Simulation summary

Compound  Symmetry  Case  Method  Calculated electronic band gap [eV]  experimental value
NiBr2  R-3m, rhombohedral  -  r²SCAN+rVV10  1.7  band gap 3.5 eV (single crystal, 100 K, photoconductivity)
θ-Al2O3  C2/m, monoclinic  (1 1 0) surface plane, 5.7 Å thick  DFT (PBEsol)  3.9  bulk Al2O3 (θ, C2/m): band gap 7.4 eV
Ruddlesden-Popper FeSr2O4  -  (0 0 1) surface plane, 6.2 Å thick  DFT (PBE)  0.0  -
ordered Rb0.5Na0.5F  P4/mmm, tetragonal  -  HSE06@PBE  6.8  -
Pb2SSe  R3m  (11-20) surface, 4.2 Å film  HSE06@PBE  2.2  bulk PbS0.5Se0.5 (alloy, Fm-3m): band gap 0.33 eV (300 K)
LiAlO2  Pna21  -  HSE06@PBE  6.9  -
Sb2SeS2  -  2D slab  PBE+D3  0.7  -
CuPt-ordered Ga0.5Al0.5As  R3m, rhombohedral  -  DFT (PBE)  1.0  -